Task: estimate the PET-OMat-S (machine-learned potential) result for Ba$_3$Cu$_2$P$_4$ (space group C2/m) (remark: without LO-TO splitting).
Answer: maximum zone-center phonon frequency (no LO-TO splitting) 355 1/cm

Q: What does PET-OMat-S (machine-learned potential) give for Co2Ge3 (space group C2/c)?
A: The average volume per atom is 15.1 Å³/atom.

Q: What does PBEsol+D3 give for CdIn$_4$P$_4$S (space group R3m) (-1% equibiaxial strain in (0001))?
A: The reciprocal of the direction-averaged inverse hole effective mass is 0.160 m_e.

Q: What does rigid-ion Morse (force field) give for BaSr$_3$Zr$_4$O$_{12}$ (space group P$\bar{4}$2m) (remark: without LO-TO splitting)?
A: The maximum zone-center phonon frequency (no LO-TO splitting) is 945 1/cm.

Task: estimate the LDA result for CoTeI (space group P2$_1$/m) (remark: doubtful).
Answer: reciprocal of the direction-averaged inverse hole effective mass 1.126 m_e

Q: What does PBEsol give for PtAuPb2 (space group R-3m)?
A: The E$_{form}$ is 0.00 eV/atom.

Q: What does r2SCAN give for Cd$_2$Hg$_3$S$_2$Se$_3$ (space group Cm) (-3.6% (100) biaxial strain, out-of-plane dimension fixed)?
A: The strain energy is 29.87 meV/atom and the direction-averaged in-plane stress σ$_{ip}$ (positive for tension) is -4.941 GPa.

Q: What does GW (G₀W₀@r2SCAN) give for monoclinic Te2SeSO8 (space group Cm)?
A: The calculated E$_g$ is 4.66 eV.

Q: What does r2SCAN give for GaAlSTeSe (space group P1) (-1.5% (100) biaxial strain, out-of-plane dimension fixed)?
A: The average nearest-neighbor distance ⟨d$_{NN}$⟩ is 2.331 angstrom, the shortest center-to-vertex distance in the Ga coordination polyhedron is 2.203 angstrom and the d$_{max}$ from Ga to its first coordination shell is 2.650 angstrom.

Q: What does r2SCAN give for V$_5$Pt (space group C2/m)?
A: The electronic density of states near the Fermi level (within about 0.2 eV) is 0.704 states/eV per atom, the isotropic shear modulus μ (Hill approximation) is 81.43 GPa, the E$_{Hill}$ is 217.6 GPa, the Poisson's ratio (Hill) is 0.336, the longitudinal sound speed in the polycrystalline material is 5.971 km s⁻¹ and the polycrystalline transverse sound velocity is 2.965 km s⁻¹.

Task: estimate the MGGAC result for WTi$_2$IrO$_8$ (space group Cmm2) ([001] axis strained by +1.5%, remaining dimensions unchanged).
Answer: electronic density of states near the Fermi level (within about 0.4 eV) 0.250 states/eV per atom

Q: What does PBEsol give for alpha-Mg$_2$V$_2$O$_7$ (space group P2$_1$/c) (uniaxial strain ε = -1% along [010])?
A: The average volume per atom is 11.7 Å³/atom.
When unstrained Mg2V2O7 (P21/c) is measured, the volume is 11.74 Å³/atom (diffraction).

Q: What does LDA give for C10H8Br2Cl2N2Pt (space group P-1) (at 2 GPa)?
A: The calculated E$_g$ is 1.65 eV.

Q: What does PBEsol give for In$_4$P (space group P$\bar{3}$m1)?
A: The theoretical density is 6.710 g/cm3, the average nearest-neighbor distance ⟨d$_{NN}$⟩ is 2.851 angstrom, the a-axis lattice constant is 3.798 angstrom, the c-axis lattice parameter is 9.713 angstrom and the average of the 12 shortest interatomic distances from the P site is 3.242 angstrom.

Q: What does MACE-MPA-0 (machine-learned potential) give for MnRu$_5$Ga$_4$ (space group P4/mmm) (remark: without LO-TO splitting)?
A: The maximum zone-center phonon frequency (no LO-TO splitting) is 248 1/cm.

Task: estimate the SevenNet-l3i5 (machine-learned potential) result for Zr$_5$S$_4$ (space group I4/m) (-0.75% equibiaxial strain in (001)).
Answer: average volume per atom 21.0 Å³/atom

Q: What does r2SCAN give for Ni$_5$O$_8$ (space group F$\bar{4}$3m) (remark: doubtful)?
A: The electronic density of states near the Fermi level (within about 0.4 eV) is 0.406 states/eV per atom and the max. atomic spin moment m$_s$ is 1.636 μB.

Q: What does HSE06 give for LaPdPb (space group P-6m2)?
A: The calculated E$_g$ is 0.00 eV.

Q: What does LDA give for AlB2-type NbB$_2$?
A: The electronic density of states near the Fermi level (within about 0.2 eV) is 0.333 states/eV per atom and the mean Fermi velocity ⟨v$_F$⟩ is 8.375 10⁵ m/s.

Q: What does r2SCAN give for BaSrRu2Rh4In8 (space group P2/m)?
A: The E$_{form}$ is -0.37 eV/atom.

Q: What does SCAN give for MnFe$_2$Al (space group F$\bar{4}$3m) (remark: not the ground state)?
A: The average volume per atom is 12.3 Å³/atom.

Task: estimate the rVV10 result for Bi$_4$As$_2$O$_3$ (space group P$\bar{3}$m1) (remark: without LO-TO splitting).
Answer: maximum zone-center phonon frequency (no LO-TO splitting) 275 1/cm

Q: What does r2SCAN+D3(BJ) give for C$_4$H$_8$N$_2$O$_2$Se (space group P$\bar{1}$) (-0.5% equibiaxial strain in (010)) (remark: doubtful)?
A: The average electron effective mass is 4.06 m_e.

Q: What does r2SCAN+SOC give for MgCd$_2$Zn$_6$ (space group C2/m)?
A: The electronic density of states near the Fermi level (within about 0.2 eV) is 0.235 states/eV per atom.